According to SevenNet-l3i5 (machine-learned potential), Ba2PCl in R-3m, No. 166 has a volume of 36 Å³ per atom. Experiment gives it a volume of 35.15 Å³/atom (diffraction).